Formula, Symmetry, System, Theory, Volume [Å³/atom], experiment
AgLa5Pb3, P63/mcm, -, r2SCAN meta-GGA, 32.6, -
BaO6PbZr2, P4/mmm, -1% equibiaxial strain in (001), DFT-LDA, 13.9, -
wurtzite MgS, P63mc, -, vdW-DF-cx, 22.7, MgS (Fm-3m): volume = 17.61 Å³/atom (diffraction)
CuAuClI, Pmm2, -, PET-OMat-S (machine-learned potential), 27.4, -
Fe3Ni3Se4, Cm, -, GGA-PBEsol, 15.7, -
Na6Mn7O14, R-3, -, PBE+U, 11.5, -
Co3PdSi4, R3, under an applied pressure of 4 GPa, GGA-PBE, 11.5, -
BiC2V, P63mc, -, PBE+D3(BJ), 16.6, -
Co2AlBi, P21, +1% uniaxial strain along [010], GGA-PBE, 15.2, -
Cd4HgS5, Imm2, -, PET-OMat-S (machine-learned potential), 26.3, -
ordered In0.75Al0.25N, Pm, +1.5% equibiaxial strain in (001), GGA-PBEsol, 14.3, -
GeSi2C3, I-4m2, -, GGA-PBE, 11.1, -
ordered Ga0.8Al0.2N, R-3m, -, GGA-PBEsol, 9.2, -
Be5Pt, F-43m, -, GGA-PBEsol, 8.7, -
CdHg4STe4, Imm2, -, MACE-MPA-0+D3(BJ) (machine-learned potential), 33.1, -
C3Sn5, P-43m, -, DFT-LDA, 19.1, -
cubic perovskite CsF3Pb, -, uniaxial [001] strain of -1.5%, GGA-PBEsol, 22.0, unstrained CsF3Pb (Pm-3m): volume = 22.12 Å³/atom (diffraction)
AsNa3Se3, P213, -2.4% equibiaxial strain in (001), GGA-PBEsol, 23.7, -
FeKSe2, C2/c, +1.5% equibiaxial strain in (001), GGA-PBEsol, 26.3, -
SiO2, P6222, +2.4% biaxial strain in the (0001) plane, GGA-PBEsol, 14.0, unstrained SiO2 (P6222): volume = 13.23 Å³/atom (diffraction)
BiSSbZn, P4/nmm, under an applied pressure of 3 GPa, optB88-vdW, 23.7, -
AlB2InN4, P3m1, -, PET-OMat-S (machine-learned potential), 9.4, -
AlAs3Ga2, P3m1, -, DFT-LDA, 22.4, -
ordered Mg0.125Zn0.875O, Pm, +1.6% equibiaxial strain in (010), GGA-PBE, 12.6, -